Computed values

crystal  space group  case  functional  remark  ionization potential [eV]  measured
WMoS4  Cm, monoclinic  2D form, number of layers: 1  PBE0@PBE  -  6.38  -
KCu3S2  C2/m, monoclinic  (100) surface, slab thickness = 13.2 Å  PBEsol  -  3.38  -
GaAlNAs  R3m, rhombohedral  (11-20) surface, slab thickness = 3.5 Å  PBE  -  5.43  -
ZrTiSeS3O2  -  2D form  PBEsol  doubtful  5.20  -
Al5P3As2  -  (100) thin film, approximately 8 Å thick, {110} in cubic notation  HSE06  -  6.09  -
Ga2AlPAs2  P3m1  (11-20) surface, 7.9 Å film  PBE+D3(BJ)  -  5.21  -
Sc2AlN3  I4/mmm, tetragonal  (110) surface, slab thickness = 4.4 Å  LDA  -  3.93  -
InGa2Sb3  Imm2, orthorhombic  (010) surface, slab thickness = 6.7 Å  PBE  -  4.58  -
LaNbO4  I41/a, tetragonal  (001) surface, slab thickness = 11.5 Å  PBE0@PBE  -  8.44  -
A-type Lu2O3  P-3m1  (0001) surface, 11.4 Å film  WC  -  6.43  -
GaN  -  (10-10) surface, slab thickness = 5.6 Å  revPBE+D3(BJ)  -  5.58  GaN (P63mc): ionisation energy 7.5 eV (p-type; sum of electron affinity and band gap)
PbI2  -  sheet  PBE  -  6.38  -
Zn5S2Se2Te  R3m, rhombohedral  (11-20) surface, slab thickness = 4.0 Å  PBEsol  -  5.77  -
chalcopyrite BeSnP2  -  (110) surface, slab thickness = 5.7 Å  PBE  -  5.18  -
InSb  -  (110) surface, slab thickness = 13.9 Å  r2SCAN  -  4.74  ionisation energy 4.77 eV (single crystal, (110) face, photoelectric threshold)
HfSnS4  C2/m, monoclinic  2D form, number of layers: 1  PBE+D3(BJ)  -  6.53  -
Ba2ZnO3  C2/c  (001) surface, 6.2 Å film  revTPSS  -  4.00  -
Ga3AlIn2N6  P31m, trigonal  (10-10) surface, slab thickness = 9.9 Å  HSE06@PBE  -  6.25  -
Ag3Br2I  I4/mmm, tetragonal  (110) surface, slab thickness = 8.7 Å  PBE+D3  -  5.20  -
wurtzite HgTe  -  (10-10) surface, slab thickness = 12.0 Å  HSE06  -  5.25  HgTe (F-43m): ionisation energy 5.5 eV (photoelectric threshold)
InAl2N3  P3m1, trigonal  (11-20) surface, slab thickness = 6.5 Å  PBE+D3  -  5.26  -
SnGeSi  C2/m  (100) surface, 6.2 Å film, hydrogen-capped  LDA  -  4.83  -
3R-MoS2  R3m  sheet, 5 layers  PBE+D2  doubtful  4.99  MoS2 (2H monolayer, P63/mmc): ionisation energy 6.02 eV (monolayer, UPS)
In2SeS  P3m1  sheet, 2 layers  PBE+D3(BJ)  -  5.75  -